Calculated properties

We ran PBEsol on Nb3VN4 (No. 187) (lattice fixed to that of VW3N4) (remark: doubtful) and found that its resistivity at 300 K is 28 μΩ cm. We ran r2SCAN on CsCl-type MgLi (remark: doubtful) and found that its mean Fermi velocity is 9.676 10⁵ m/s. When hexagonal close-packed yttrium is calculated with MEAM (force field), the volume is 33 Å³/atom. When it is measured, the volume is 33.18 Å³/atom (diffraction). When titanium trialuminide (TiAl3) (No. 65) is calculated with PBEsol, the density is 3.364 g/cm³, the mean distance to the nearest neighbour is 2.730 Å, the lattice constant a is 5.460 Å, the lattice constant b is 8.197 Å, the lattice constant c is 2.841 Å and the mean distance from the Ti site to its 12 nearest neighbours is 2.824 Å. Measurements on TiAl3 (I4/mmm) find a density of 3.371 g/cm³ (X-ray density). When CaMgO2 (No. 166) is calculated with PBEsol, the bulk modulus is 132 GPa. We ran PET-OMAD-S (machine-learned potential) on TaHfC2 (P4/mmm) (on the lattice of TaNbC2) and found that its bulk modulus is 332 GPa. When brucite-type H2CdO2 (+1% (0001) biaxial strain) is calculated with PET-OMAD-S+D3(BJ) (machine-learned potential), the volume is 10 Å³/atom. Experiment gives unstrained H2CdO2 (Cm) a volume of 9.85 Å³/atom (diffraction). When B2 YMg (Pm-3m) is calculated with PET-OMAD-S (machine-learned potential), the volume is 27 Å³/atom. Measurements on it find a volume of 27.37 Å³/atom (diffraction). When TiNbCN (No. 156) (lattice fixed to that of NbWCN) is calculated with PBEsol, the mean distance to the nearest neighbour is 2.195 Å and the mean distance from the Ti site to its 6 nearest neighbours is 2.187 Å. When rock salt lanthanum monotelluride is calculated with PBEsol, the volume is 33 Å³/atom. Experimentally, it has a volume of 33.11 Å³/atom (diffraction). We ran PBEsol on ordered Na0.25Li0.75I (No. 221) and found that its bulk modulus is 21 GPa. When cadmium selenide (CdSe) (No. 194) is calculated with r2SCAN, the density is 6.805 g/cm³, the mean distance to the nearest neighbour is 2.858 Å, the lattice constant a is 4.022 Å, the lattice constant c is 6.667 Å and the shortest distance from Cd to another atom is 2.858 Å. When CdSe (P63mc) is measured, the density is 5.66 g/cm³. We ran PBEsol on rock salt lead(II) telluride (at 2 gigapascals) and found that its volume is 32 Å³/atom. When PbTe (Fm-3m) at ambient pressure is measured, the volume is 33.60 Å³/atom (diffraction). We ran PBE on hexagonal Na3Sb (P63/mmc) and found that its hole mass (harmonic mean over directions) is 0.192 m_e. We ran HSE06@PBE on zinc germanium nitride (ZnGeN2) (No. 166) and found that its theoretical band gap is 1.9 eV. In experiments on ZnGeN2 (Pna21), the band gap is 3.3 eV (approximate value). When AlIn2PAs2 (No. 119) (lattice fixed to that of In2GaPAs2) is calculated with HSE06, the theoretical band gap is 1.5 eV.